Compound & Space group & System & observed & Functional & Remark & Result \\
\hline
Al$_{3}$B$_{5}$N$_{4}$P$_{4}$ & Cm & - & - & GGA-PBE & doubtful: the average over energy may be far from the value at the Fermi level itself, and can even change the other way & average DOS within approximately ±0.4 eV of the Fermi level 0.141 states/eV per atom \\
O$_{4}$SiSn & C222$_{1}$ & in the GeSiO$_{4}$ lattice & - & MACE-MPA-0 (machine-learned potential) & - & bulk modulus 16 GPa \\
In3TeSeS & Cm & at 3 GPa & - & PBE+D3(BJ) & doubtful: the gap is so narrow that the bands may be inverted & conduction-band effective mass 0.09 m0 \\
Ge$_{3}$Pd$_{3}$TaTi$_{2}$ & Amm2 & +3% (100) biaxial strain, out-of-plane dimension fixed & - & r²SCAN & - & average nearest-neighbour interatomic distance 2.608 angstrom; min. Pd–1NN distance 2.508 angstrom; d$_{max}$ from Pd to its first coordination shell 3.147 angstrom \\
Ag$_{2}$Cu$_{3}$PdSn$_{2}$ & Pm & - & - & PET-MAD-S 1.6 (machine-learned potential) & - & bulk modulus 106 GPa \\
Sr3HfPb2O9 & Cmmm & - & - & GGA-PBEsol & - & conduction-band effective mass 0.21 m0 \\
Ti2PtS4Se2 & P-3m1 & - & - & rev-vdW-DF2 & - & volume 20 Å³/atom \\
HfO$_{10}$Zr$_{4}$ & I4/mmm & - & - & SevenNet-l3i5+D3(BJ) (machine-learned potential) & - & polycrystalline shear modulus in the Voigt-Reuss-Hill approximation 93.88 GPa; Hill-averaged Young's modulus 249.2 GPa; second-order elastic constant C$_{11}$ 357.3 GPa; second-order elastic constant C$_{12}$ 227.5 GPa; second-order elastic constant C$_{13}$ 134.3 GPa; second-order elastic constant C$_{33}$ 455.7 GPa \\
GaIn$_{2}$Sb$_{3}$ & Imm2 & uniaxial [100] strain of +1.2% & - & GGA-PBEsol & without LO-TO splitting & top zone-centre optical mode 204 1/cm \\
TaNbC2 & Cm & - & - & GGA-PBEsol & - & average DOS within approximately ±0.4 eV of the Fermi level 0.332 states/eV per atom \\
In$_{3}$Pd$_{8}$Sb & P$\bar{6}$m2 & - & - & GGA-PBE & - & ΔE$_{f}$ -0.5 eV/atom \\
CdCoO$_{3}$ & P4/mmm & P4/mbm before relaxation & - & GGA-PBE & - & magnetic moment per atom 0.5 Bohr magnetons per atom \\
tellurium (Te) & Pm$\bar{3}$m & - & - & revPBE+D3(BJ) & - & average DOS within approximately ±0.2 eV of the Fermi level 0.520 states/eV per atom; average Fermi velocity 16.47 10⁵ m/s \\
Ti5Nb2C3N4 & R3m & at 16 GPa & - & GGA-PBE & - & volumetric change -5.130 % \\
beta-Si3N4 & P63/m & started as P63 & formation enthalpy = -828 kJ/mol (powder, 298.15 K, fluorine combustion calorimetry) & GGA-PBEsol & - & ΔE$_{f}$ -1.3 eV/atom \\
CdZnS2 & P3m1 & -2.4% biaxial strain in the (10-10) plane & - & r²SCAN & - & conduction-band effective mass 0.18 m0 \\
HfO$_{8}$Zr$_{3}$ & C222 & - & - & HSE & - & calculated smallest direct gap 5.650 eV \\
Co$_{3}$Fe$_{3}$Ga$_{2}$Ir$_{2}$ & P4mm & - & - & GGA-PBE & - & volume 13 Å³/atom \\
sarcopside-type Ni$_{3}$O$_{8}$P$_{2}$ & P2$_{1}$/c & uniaxial [010] strain of +3% & - & LDA+U & - & magnetic moment per atom 0.5 Bohr magnetons per atom \\
α-manganese telluride & P6$_{3}$/mmc & biaxially strained by +2.4% in the (0001) plane & - & HSE & - & magnetic moment per atom 0.0 Bohr magnetons per atom \\
rock-salt lithium chloride & Fm$\bar{3}$m & +4.5% (110) biaxial strain, out-of-plane dimension fixed & - & GGA-PBEsol & - & conduction-band effective mass 0.46 m0 \\
B2 cobalt aluminide & Pm$\bar{3}$m & uniaxial [111] strain of +4.5% & - & SevenNet-0 (machine-learned potential) & - & wavenumber of the lowest-lying optical phonon at the Brillouin zone centre (negative if imaginary) 197.3 1/cm \\
cubic BTO & Pm$\bar{3}$m & uniaxial [110] strain of -0.5% & - & r²SCAN & doubtful & hole conductivity effective mass (directional harmonic mean) 1.188 m0 \\
strontium hafnate (SrHfO$_{3}$) & Pm$\bar{3}$m & in the SrMoO$_{3}$ lattice & unstrained SrHfO3 (orthorhombic perovskite, Pnma): shear modulus = 87.9 GPa (ceramic, 298 K, 91% dense, ultrasonic pulse-echo), transverse speed of sound = 3531 m/s (ceramic, 298 K, 91% dense, ultrasonic pulse-echo); unstrained SrHfO3 (perovskite, Pnma): Young's modulus = 194 GPa & GGA-PBE & - & polycrystalline shear modulus in the Voigt-Reuss-Hill approximation 127.9 GPa; Hill-averaged Young's modulus 330.6 GPa; second-order elastic constant C$_{12}$ 117.8 GPa; second-order elastic constant C$_{44}$ 87.10 GPa; S-wave velocity of the polycrystalline material 3.954 km/s \\